DFT results

[HSE12] ordered Sn0.25Si0.75 in P-4m2, at 2 GPa: volume = 23 Å³ per atom
[AM05] TiRuAl in Cmcm: calculated band gap = 0.0 eV
[DFT (PBEsol)] Ge7C3 in Imm2: bulk modulus = 112 GPa
[r2SCAN meta-GGA] ordered Sn0.4Si0.2Ge0.4 in R3m, at 2 GPa (remark: without LO-TO splitting): top optical phonon = 379 cm⁻¹
[HSE06 hybrid DFT] InGa3P2Sb2 in P-4m2, -3% biaxial strain in the (001) plane: volume = 25 Å³ per atom
[MEAM (force field)] fcc iridium in Fm-3m, -0.75% uniaxial strain along [111]: energy relative to the unstrained cell = 1.639 meV/atom, uniaxial stress, positive in tension = -4.960 GPa
[r²SCAN+D3(BJ)] Hg3As2I2 in C2/m, at 3 GPa: lattice constant a = 12.25 Å, lattice constant b = 3.859 Å, lattice constant c = 8.508 Å, density = 8.437 g/cm³, mean distance to the nearest neighbour = 2.635 Å, shortest distance from Hg to its first shell of neighbours = 2.507 Å
[HSE06 hybrid DFT] ZrTaC2 in P4mm, on the lattice of TiTaC2: calculated band gap = 0.0 eV
[MACE-MPA-0 (machine-learned potential)] ScNbAl4 in F-43m: volume = 17 Å³ per atom
[TM] B4P2AsSb in P-4m2, -4.5% uniaxial strain along [001], other dimensions held: energy relative to the unstrained cell = 24.91 meV/atom, uniaxial stress, positive in tension = -13.30 GPa
[r²SCAN+SOC] Ti3WPd2 in Cmmm, at 4.5 GPa: density of states within about 0.2 eV of the Fermi level = 0.887 states/eV per atom
[TM] MgPb4Te4Se in C2/m: calculated band gap = 0.9 eV
[HSE06 hybrid DFT] Ba2SnS3 in C2/c: calculated band gap = 2.6 eV
[DFT (PBEsol)] barium selenide in P63/mmc (remark: without LO-TO splitting): top optical phonon = 151 cm⁻¹ [experiment: BaSe (Fm-3m): highest zone-centre phonon 100 cm⁻¹ (infrared reflection TO mode)]
[DFT (PBEsol)] rocksalt calcium telluride in Fm-3m, at 1.5 GPa: volume = 30 Å³ per atom [experiment: CaTe (Fm-3m) at ambient pressure: volume 31.93 Å³/atom (diffraction)]
[r2SCAN meta-GGA] Ti2CN in P63/mmc: volume = 10 Å³ per atom
[r2SCAN meta-GGA] ordered Ge0.5Si2.5C in Pmm2, +1.2% uniaxial strain along [100]: energy relative to the unstrained cell = 1.525 meV/atom, uniaxial stress, positive in tension = 2.744 GPa
[DFT (PBEsol)] MoRuHg in I4mm: lowest optical phonon at the zone centre (negative if imaginary) = 81.12 cm⁻¹
[vdW-DF] CdSiN2 in I-42d: calculated band gap = 1.6 eV
[DFT-LDA] PtCu2In in P4/mmm: energy of formation = -0.2 eV per atom
[HISS] RbSrRhF6 in P312: calculated band gap = 5.8 eV
[r²SCAN+rVV10] Ni4PtAl5 in P4/mmm (remark: doubtful: it includes the strain energy of another functional's geometry): energy of formation = -0.7 eV per atom
[vdW-DF] Ca4AsPO in I4mm: volume = 23 Å³ per atom
[WC] MgHfN2 in I41/amd: calculated band gap = 0.6 eV
[rVV10] 3R-indium monoselenide, -1% uniaxial strain along [1-100]: volume = 31 Å³ per atom
[HSEsol] RhNiCuAl3 in Amm2: volume = 13 Å³ per atom
[r²SCAN+D3(BJ)-ATM+SOC] Cs5HBr3F in Cm (remark: doubtful: it includes the strain energy of another functional's geometry): energy of mixing from Cs5HF4 and Cs5HBr4 in the C2/m structure = 26.91 meV/atom
[PET-MAD-S 1.6 (machine-learned potential)] BaSbAs in Amm2: energy of formation = -1.0 eV per atom
[HSE06 hybrid DFT] MoMn2O6 in P-31m: energy of formation = -1.7 eV per atom
[DFT (PBEsol)] BaPdO3 in P63mc, +1.2% uniaxial strain along [11-20]: lowest optical phonon at the zone centre (negative if imaginary) = 80.97 cm⁻¹, mean electronic relative permittivity = 5.673, long-wavelength refractive index (mean over directions) = 2.382
[DFT-LDA] ordered PtAl0.25Ga0.75 in Im-3m (remark: doubtful: it includes the strain energy of another functional's geometry): energy of mixing from PtAl and PtGa in the Pm-3m structure = 10.09 meV/atom
[MACE-MPA-0 (machine-learned potential)] PbZnSn2Se4 in Pmmm: energy of formation = -0.4 eV per atom